First-principles data

ωB97M-V//ωB97X-D3(BJ) gives the gas-phase dissociative electron attachment e⁻ + InMe2(Me-amd) → InMe2⁻ + Me-amd (Me-amd: N,N'-dimethylacetamidinato) (remark: not checked against measurements) a thermochemical reaction threshold ΔE(0 K) of 2.41 eV.
LDA on r2SCAN+rVV10 geometries predicts that a free-standing ZrO2 slab (parent phase: antipolar orthorhombic Pbca, orientation: (010), cation layers: 2) (indices based on a 10.1 × 5.3 × 5.1 Å unit cell, bare surfaces) (remark: not checked against measurements; the film left that phase as it relaxed, and what it became depends on the search) has a slab energy in excess of the bulk crystal divided by the total area of both surfaces of 1.397 J/m², a relative energy with the bulk monoclinic (P21/c) phase set to zero of 1142.4 meV per cation and a magnitude of the vacuum-level step across the film of 0.00 eV.
RPBE//rev-vdW-DF2 gives the (10-10) surface of TaSi2 (space group P6422) (outer planes as cut: Ta2/Si/Si2/Ta at depths of 0.0/0.8/1.4/2.1 Å) (remark: not checked against measurements) a work function Φ of 3.86 eV. When TaSi2 (P6222) is measured, the work function is 4.71 eV (298 K).
HSE06 on r2SCAN+rVV10 geometries predicts that NaCl-type AlN with La substituting 8.33% of the cations (relaxed lattice parameters and positions (zero stress), one Al44La4N48 SQS, no configurational averaging) (remark: not checked against measurements) has a VBM relative to wurtzite, aligned at the anions of 0.40 eV and a CBM offset from the wurtzite phase with alignment at the anions of -0.40 eV.
HSE06 on r2SCAN geometries gives an In atom (bonded to 5 O at 2.06 to 2.31 Å) in amorphous In-Ga oxide (In:Ga = 1:2) (defect-free, quenched sample 2) (remark: such values missed their lab check, which had only other elements; a learned potential made the glass) a ¹¹⁵In NMR quadrupolar coupling parameter C_Q of 323 MHz.
HSE06 gives the point defect O(i) in orthorhombic HfO2 (space group Pca21) (charge -1, spin 1/2, about C1 symmetry, nucleus: O with 3 Hf at 2.03 to 2.18 Å, 2.37 Å from the atom with the most spin) (remark: this charge is never the stable one; the electron may be partly the host's own) a smallest-magnitude principal value of the ¹⁷O hyperfine tensor of -0.78 MHz, an oxygen-17 hyperfine interaction tensor eigenvalue with the middle absolute value of -0.92 MHz, a ¹⁷O A-tensor eigenvalue of largest magnitude of -10.2 MHz and a core-polarization contribution to the ¹⁷O isotropic hyperfine coupling constant of 2.29 MHz.
ωB97M-V/SMD//B3LYP-D4 predicts that the second intermediate in the aqueous cleavage of the Si-N bond of Si(OSi(OH)3)(OH)2-NHSiH3 (a cluster model of nitride with silica on it) by acid hydrolysis with H3O⁺ (3 further explicit waters, etchant at 1 mol/L, associative path; at this point: adduct) has a Si-N Wiberg bond order (bond to the leaving group) of 0.40, an IAO charge on the central Si atom of 1.87 e and a charge of the departing N atom in the intrinsic atomic orbital basis of -0.93 e.
PBEsol predicts that the band of the N-C stretch of CH3 bonded to N (mixed with the C-C stretch of CH3 bonded to C; the lower in wavenumber of 2 such; 2 modes per cell) at the reacting site before the step O-H* + O-Hf(NEtMe)3* → (O)2Hf(NEtMe)2* + HNEtMe (earlier: Hf(NEtMe)4 binds at O-H and loses NEtMe as HNEtMe) on amorphous SiO2 with 4.1 OH/nm² (1.5 nm² supercell) (remark: not checked against measurements; one small patch, and a learned potential made the glass) has an IR band intensity per simulation cell (electric field along the surface normal) of 26 km/mol.
ωB97X-D3(BJ) gives gaseous AsCl2(SMe)⁺ (doublet, cation of: dichloro(methanethiolato)arsine) a shortest As–Cl bond length (central atom to ligand) of 2.119 Å, a center-to-ligand d_max(As–Cl) of 2.138 Å, an As–S distance of 2.370 Å, a Cl-As-Cl bond angle of 101 degrees, a min ∠Cl-As-S of 87 degrees and a max. bond angle Cl-As-S of 98 degrees.
r2SCAN-D4//ωB97X-D3(BJ) gives MoBr3 → MoBr2 + Br (gas phase) (remark: not checked against measurements) a 0 K bond dissociation energy of 3.43 eV.
scalar-relativistic ωB97M-V predicts that an isolated pair of neutral Al and Ba atoms (lowest electronic state found, relative to the separate atoms) (remark: not checked against measurements) has a pair potential V(r) at r = 1.2 Å of 72.50 eV, a pair potential V(r) at r = 1.3 Å of 51.51 eV, a pair potential V(r) at r = 1.4 Å of 36.32 eV, a pair potential V(r) at r = 1.5 Å of 25.49 eV, a pair potential V(r) at r = 1.6 Å of 17.89 eV and a pair potential V(r) at r = 1.8 Å of 8.867 eV.
r2SCAN predicts that orthorhombic SrAu2In2 (space group Pnma) (short axis b, intermediate axis a, long axis c) has a lattice parameter a of 8.617 Å, a cell length b of 4.645 Å and a lattice parameter c of 12.390 Å. As measured, it has a = 8.532, b = 4.6, c = 12.282 Å (273 K, diffraction, on the paper's own axes).
PBEsol ΔSCF on r2SCAN+rVV10 geometries predicts that a surface Ga atom (bonded to 3 N, and to C of the adsorbate; 0.2 Å above the adsorbate-free surface's top heavy atom) beside reacted SiMe3Cl (split into C2H6ClSi (on Ga and N) and CH3 (on Ga)) on bare, unpassivated (10-10) GaN (adsorption density 1.01 nm⁻²) (remark: its lab check passed, but had no case like this; its calibration, in a metal, may not carry over; other products may be lower) has a binding energy Eb of the gallium 2p3/2 level with respect to the vacuum level of the surface without adsorbates (calibrated to one measured line) of 1121.86 eV.
r2SCAN gives an In atom (with a share of the trapped electrons; neighbours O at 2.07, 2.11, 2.16 and 2.29 Å; nearest metal Zn at 2.69 Å; 2.02 Å from the defect) at an O vacancy (charge 0; the missing O was bonded to 2 In and 2 Zn; nearest metals Zn at 1.7 Å, In at 1.8 Å, In at 2.0 Å, Zn at 2.4 Å and Zn at 3.1 Å) in amorphous InGaZnO_x (In/Ga/Zn molar ratio 5/1/6) (remark: a learned potential made the glass) an excess s-electron population in the atomic sphere over that of the same atom in the absence of the defect of 0.06.
HSE06 on r2SCAN geometries predicts that an O atom (bonded to 1 In, 1 Ga and 1 Zn; 3.29 Å from the defect) at an O vacancy holding two H (charge 0; as two H on metals; the missing O was bonded to 2 In and 1 Zn; nearest metals In at 2.0 Å, Zn at 2.1 Å, In at 2.1 Å, Zn at 3.6 Å and Zn at 3.6 Å) in a-InGaZnO4 (low density, 5.53 g/cc) (remark: such values missed their lab check; a learned potential made the glass) has a ¹⁷O quadrupole coupling C_Q (eQV_zz/h) of 5.49 MHz.
LDA gives perovskite CaTiO3 with 1 Ti substituting for Ca and 1 Ca vacancy per 8 formula units (lowest arrangement found, stress-free, space group Pmm2, pseudocubic axes a ≤ b ≤ c) (remark: the same calculation in r2SCAN+rVV10 missed its lab check; the cell is polar, so this may be a frozen ferroelectric's response) a soft-mode wavenumber along a of 37 cm-1, a frequency of the soft mode polarized along b of 81 cm-1, a soft-mode frequency along the c axis of 191 cm-1, a soft-mode fraction of the ionic dielectric constant along a of 0.71, a soft-mode fraction of the ionic dielectric constant along b of 0.12 and a soft-mode fraction of the ionic dielectric constant along c of 0.12.
PBE0-D3(BJ)//ωB97X-D3(BJ) gives TaCl5(OH2) → TaCl4(OH2) + Cl (gas phase) (remark: not checked against measurements) a 0 K bond dissociation energy of 3.67 eV.
HISS gives O-vacancy defect near the interface between Al2O3 and Al0.25Ga0.75N(0001) (Al2O3/Al0.25Ga0.75N interface #2 (N-polar, (000-1)), 1.1 Å on the amorphous Al2O3 side, bonded to 3 Al, EF at the valence-band top of Al0.25Ga0.75N, O2 molecules as reference) (remark: one site in one model; a nearby site is lower; a lower state of another sort isn't counted; a lower structure may be missing; not checked against measurements) an E^f (q = +2) of 2.06 eV.
LC-ωPBE-D3(BJ)/SMD//B3LYP-D4 predicts that the aqueous cleavage of the Si-F bond of Si(SiH3)3-F (a cluster model of silicon after a halogen's etch) by water (helped by H3PO4) (3 further explicit waters, etchant at 1 mol/L, direct path with no adduct) (remark: this method missed its lab check) has a ΔG(separated reactants → reactant complex) at 25 °C of 16.7 kJ/mol, a relative Gibbs energy of the TS at 25 °C (Si-O formation, Si-F cleavage and 4 H transfers, separated reactants = 0) of 66.6 kJ/mol and a relative free energy of the product complex (PC) at 25 °C, with the sum of the isolated reactants set to zero of 21.3 kJ/mol.
transition-state theory on ωB97M-V//r2SCAN+rVV10 gives the reaction Hf(NEtMe)4 → Hf(NEtMe)3* + NEtMe* (Hf(NEtMe)4 = tetrakis(ethylmethylamido)hafnium) on amorphous Ta2O5 with 4.7 OH per nm² (1.27 nm² cell, gas at 10 Pa) (remark: r2SCAN+rVV10 missed its lab check on sticking probabilities; crowded by its periodic images; one patch of a glass that a learned potential made; other bonds change too; the slab has a lower form; with estimated vibrations) a log10(k/s⁻¹) from the adsorbed state at 250 °C of 5.5.
ωB97M-V//PBE0-D3(BJ) predicts that the gas-phase reaction Si(CH3)3(OCH(CH2N(CH3)2)(CH3)) → Si(CH3)3(OC(CH2)(CH3)) + HN(CH3)2 (remark: not checked against measurements) has a ΔHr(T = 298 K) of 61.9 kJ/mol.
r2SCAN predicts that Si-doped t-ZrO2 (P42/nmc, 6.25% Si on cation sites) (polar-phase (001) in-plane lattice, ε∥ = 0%, this phase in its lowest-energy epitaxial orientation, single quasirandom Zr30Si2O64 supercell) (remark: not checked against measurements; the tetragonal cell is distorted, and is tetragonal only on average) has a calculated band gap Eg (counting any defect levels) of 4.64 eV.
scalar-relativistic r2SCAN predicts that a neutral Cu atom interacting with a neutral Ga atom in vacuum (lowest-energy electronic state found) has an ε_HOMO(R = 2 Å) of -4.67 eV.
r2SCAN gives orthorhombic TaIr (space group Pmma) (a > c > b) a lattice parameter a of 13.781 Å, a cell length b of 2.861 Å and a lattice parameter c of 4.829 Å. In the lab, TaIr (Pmma) shows a = 13.661, b = 2.83, c = 4.803 Å (diffraction, on the paper's own axes).